Calculated properties

antiperovskite Na3HTe
functional: r2SCAN+rVV10
formation energy: -0.80 eV/atom

orthorhombic manganese beryllium boride (Mn8Be3B6) (Cmmm, #65)
functional: DFT (r2SCAN)
formation energy: -0.32 eV/atom

rhombohedral GeF3 (R-3, #148)
functional: r2SCAN+rVV10
formation energy: -2.45 eV/atom

orthorhombic CrSeI (Pmma, #51)
functional: DFT (r2SCAN)
formation energy: -0.64 eV/atom

cubic ruthenium aluminum carbide (Ru3AlC) (Pm-3m, #221)
functional: DFT (r2SCAN)
formation energy: -0.09 eV/atom

CsCuO (Cmcm)
functional: rev-vdW-DF2
formation energy: -1.07 eV/atom

orthorhombic sodium gold telluride (NaAuTe) (Pnma, #62)
functional: DFT (r2SCAN)
formation energy: -0.63 eV/atom

Li6Si2O7 (P-421m)
functional: DFT (r2SCAN)
formation energy: -2.61 eV/atom

cubic gold selenide (Au2Se) (Pn-3m, #224)
functional: DFT (r2SCAN)
formation energy: 0.00 eV/atom

tetragonal Sr-Cd compound Sr2Cd (I4/mmm, #139)
functional: DFT (r2SCAN)
formation energy: -0.24 eV/atom

orthorhombic ScO(HCO2) (Pmm2, #25)
functional: DFT (r2SCAN)
formation energy: -1.87 eV/atom

SrOsSi3 (I4mm)
functional: DFT (r2SCAN)
formation energy: -0.39 eV/atom

Li2CuH2 (I4/mmm)
functional: DFT (r2SCAN)
formation energy: -0.21 eV/atom

orthorhombic cesium silver iodide (CsAgI2) (Cmc21, #36)
functional: DFT (r2SCAN)
formation energy: -1.05 eV/atom

rhombohedral Pt-Cu-Be compound PtCuBe4 (R3m, #160)
functional: DFT (r2SCAN)
formation energy: -0.32 eV/atom

orthorhombic scandium molybdenum boride (ScMoB2) (Pnma, #62)
functional: DFT (r2SCAN)
formation energy: -0.58 eV/atom

trigonal scandium indium oxide (Sc2In4O9) (P-3c1, #165)
functional: DFT (r2SCAN)
formation energy: -2.49 eV/atom

orthorhombic sodium nickel ruthenium arsenide (Na2NiRuAs2) (Ibam, #72)
functional: DFT (r2SCAN)
formation energy: -0.46 eV/atom

Na2PbMgO4 (P2/m)
functional: DFT (PBEsol)
formation energy: -1.69 eV/atom

trigonal potassium gold sulfide (KAu3S2) (P-3m1, #164)
functional: r2SCANh
formation energy: -0.52 eV/atom

cubic Li-Sn compound LiSn (Pm-3m, #221)
functional: DFT (r2SCAN)
formation energy: -0.30 eV/atom
lab value: LiSn (ζ): formation enthalpy = -70.2 kJ/mol

hexagonal LaSeF (P63/mmc, #194)
functional: DFT (r2SCAN)
formation energy: -3.35 eV/atom

tetragonal BaK2SiTe4 (I-42m, #121)
functional: r2SCAN+rVV10
formation energy: -1.10 eV/atom

hexagonal zirconium aluminum oxide (Zr2AlO) (P63/mmc, #194)
functional: DFT (r2SCAN)
formation energy: -1.54 eV/atom

orthorhombic rubidium zinc telluride (Rb2Zn3Te4) (C222, #21)
functional: hybrid DFT (HSE06)
formation energy: -0.81 eV/atom

tetragonal Y-Sn compound YSn2 (I41/amd, #141)
functional: DFT (PBEsol)
formation energy: -0.67 eV/atom
lab value: YSn2 (Cmcm): formation enthalpy = -194.5 kJ/mol, or -0.6721 eV/atom (direct isoperibol calorimetry)

monoclinic HgPb2O2F2 (C2/m, #12)
functional: rev-vdW-DF2
formation energy: -1.47 eV/atom

SrAl2O4 (I422)
functional: DFT (r2SCAN)
formation energy: -3.08 eV/atom
lab value: SrAl2O4 (P21): formation enthalpy = -554.98 kcal/mol (298 K)

trigonal Au-Tl-Bi compound Au3Tl2Bi (P3m1, #156)
functional: DFT (PBE)
formation energy: -0.02 eV/atom

trigonal Zr-Tc-Zn compound Zr3Tc2Zn (P-3m1, #164)
functional: DFT (PBE)
formation energy: -0.37 eV/atom

rhombohedral ordered In0.5Al0.5Sb (R3m, #160)
functional: r2SCAN+rVV10
formation energy: -0.20 eV/atom

PdP2 (I-42d)
functional: DFT (r2SCAN)
formation energy: -0.39 eV/atom